First-principles data

WC-type tantalum carbide by DFT (PBEsol) → C13 148.9 GPa, C33 786.0 GPa, C44 85.92 GPa, Poisson's ratio ν_H in the Hill approximation 0.296, longitudinal sound velocity v_l (polycrystalline) 5.972 km s⁻¹, aggregate shear-wave velocity V_S 3.212 km s⁻¹ [experiment: TaC (Fm-3m): Poisson's ratio 0.24 (experiment of Brown et al. 1966)]
gamma-gallium selenide (R3m, rhombohedral) by MACE-MPA-0+D3(BJ) (machine-learned potential) → lowest Γ-point phonon frequency excluding acoustic modes (imaginary reported as negative) 57.88 cm^-1
AlB2-type scandium diboride, -1.5% [1-100] uniaxial strain by MACE-MPA-0 (machine-learned potential) → cell volume per atom 9.9 Å^3/atom [experiment: unstrained ScB2 (P6/mmm): volume 10.08 Å³/atom (diffraction)]
InAs (indium arsenide), under biaxial strain of +1.5% in the (110) plane by PBEsol+D3(BJ)-ATM → cell volume per atom 27.9 Å^3/atom [experiment: unstrained InAs (F-43m): volume 27.79 Å³/atom (diffraction)]
orthorhombic YScBN3 (Imm2, orthorhombic) by PET-OMat-S (machine-learned potential) → lowest Γ-point phonon frequency excluding acoustic modes (imaginary reported as negative) -745.4 cm^-1
tetragonal Cd5SeTe4 (I4/mmm, tetragonal) by rev-vdW-DF2 → C33 89.18 GPa, C44 17.74 GPa, Poisson's ratio ν_H in the Hill approximation 0.309, longitudinal sound velocity v_l (polycrystalline) 3.430 km s⁻¹, aggregate shear-wave velocity V_S 1.804 km s⁻¹, elastic Debye temperature θ_D 198.3 K
zinc blende cadmium sulfide (F-43m, cubic), under biaxial strain of +1% in the (001) plane by DFT (PBE) → calculated lowest direct bandgap 0.984 eV [experiment: unstrained CdS (sphalerite, F-43m): band gap 2.42 eV (298 K)]
cubic Mo3Ag (Pm-3n, cubic) by r2SCAN meta-GGA → DOS at the Fermi level 0.647 states/eV per atom